Calculated properties

compound & symmetry & system & experiment & functional & remark & top optical phonon [cm-1] \\
\hline
Zn$_4$Hg$_3$Se$_7$ & #146 & - & - & HSE06 & without LO-TO splitting & 209 \\
Pd$_2$Nb & #71 & at 6 GPa & - & LDA & without LO-TO splitting & 220 \\
AlZnMgY & #216 & at 1.5 GPa & - & LDA+U & without LO-TO splitting & 279 \\
CoCa$_3$C$_4$ & #12 & - & - & HSE06 & without LO-TO splitting & 1678 \\
IrY$_2$Si & #38 & - & - & r2SCAN & without LO-TO splitting & 327 \\
YScIn2N4 & Cm & - & - & PBEsol & without LO-TO splitting & 574 \\
RbCdP & P-6m2 & - & - & PBEsol & without LO-TO splitting & 273 \\
In$_4$AuNiCa$_2$ & #38 & - & - & MACE-MPA-0 (machine-learned potential) & without LO-TO splitting & 161 \\
WC-type MoP & - & +1% biaxial strain in the (11-20) plane & unstrained MoP (P-6m2): highest zone-centre phonon 409 cm⁻¹ (single crystal, Raman at room temperature) & HISS & without LO-TO splitting & 429 \\
Cu$_2$GeS$_2$Se & #44 & +0.5% biaxial strain in the (001) plane & - & PBEsol & without LO-TO splitting & 373 \\
LiNaCsSb & #160 & - & - & PET-OMAD-S+D3(BJ) (machine-learned potential) & without LO-TO splitting & 316 \\
Al4N3P & P3m1 & - & - & PBEsol & without LO-TO splitting & 745 \\
GaAl$_3$Nb$_4$Zr$_4$ & #38 & - & - & HSE06 & without LO-TO splitting & 335 \\
ZnCaOTe & #186 & - & - & SevenNet-0+D3(BJ) (machine-learned potential) & without LO-TO splitting & 508 \\
PtPd2Au & P4/mmm & - & - & EAM (force field) & without LO-TO splitting & 189 \\
CoMn & #51 & at 2 GPa & - & SOGGA & without LO-TO splitting & 335 \\
Ga$_3$BP$_4$ & #160 & -1% uniaxial strain along [0001] & - & PBEsol & without LO-TO splitting & 728 \\
SnNi$_2$ & #227 & - & - & HSE06 & without LO-TO splitting & 340 \\
TiHfGe$_2$O$_8$ & #47 & - & - & PBEsol & without LO-TO splitting & 835 \\
Ag$_5$Rh & #123 & - & - & SevenNet-l3i5 (machine-learned potential) & without LO-TO splitting & 175 \\
SrBaSi$_4$ & #216 & - & - & MACE-MPA-0 (machine-learned potential) & without LO-TO splitting & 332 \\
L12 SnPt$_3$ & #221 & +1% biaxial strain in the (111) plane & - & PBEsol & without LO-TO splitting & 173 \\
ZnCdMg$_2$Se$_4$ & #8 & - & - & r2SCAN & without LO-TO splitting & 306 \\
CuCdGaS3 & Cm & +3% biaxial strain in the (001) plane, other dimensions held & - & PET-OMAD-S (machine-learned potential) & without LO-TO splitting & 339 \\
CuAl3As2Se2 & P-4m2 & on the lattice of CuAl3As2Te2 & - & r2SCAN & without LO-TO splitting & 362 \\
RuPbF$_6$ & #148 & - & - & r2SCAN & doubtful: the run may have ended in a false, metastable or unconverged electronic or spin state; without LO-TO splitting & 599 \\
rock-salt SrO & Fm-3m & +3.6% shear strain between [001] and [110] & unstrained SrO (Fm-3m): highest zone-centre phonon 224 cm⁻¹ & PBEsol & without LO-TO splitting & 207 \\
Zn$_4$SeTe$_3$ & #160 & - & - & r2SCAN & without LO-TO splitting & 219 \\
Cd$_2$MgS$_3$ & #71 & - & - & PBEsol & without LO-TO splitting & 257 \\
PbSi$_4$C & #44 & - & - & HSE06 & without LO-TO splitting & 669 \\
TiCo2In & Fm-3m & on the lattice of HfCo2In & - & r2SCAN & doubtful; without LO-TO splitting & 197 \\
SrFe2Sb2 & P-3m1 & on the lattice of SrMn2Sb2 & - & HSE06 & doubtful: it relaxed to a cell whose proportions differ from the given one's by over 8%; without LO-TO splitting & 197 \\